| crystal | symmetry | case | method | remark | highest zone-center phonon [cm⁻¹] | observed |
|---|---|---|---|---|---|---|
| SnB2O3F2 | P31m | - | r2SCAN+rVV10 | without LO-TO splitting | 1021 | - |
| LiSc2NbO6 | R3 | +3% biaxial strain parallel to (0001) | MACE-MPA-0 (machine-learned potential) | without LO-TO splitting | 683 | - |
| alpha-PbO2-type SiO2 | - | - | r2SCAN | without LO-TO splitting | 933 | SiO2 (rutile (stishovite), P42/mnm): highest zone-centre phonon = 967 cm⁻¹ (Raman scattering) |
| GdVO4 | P4/nbm | uniaxial [110] strain of -1% | r2SCAN | without LO-TO splitting | 819 | unstrained GdVO4 (I41/a): highest zone-centre phonon = 830 cm⁻¹ (Raman) |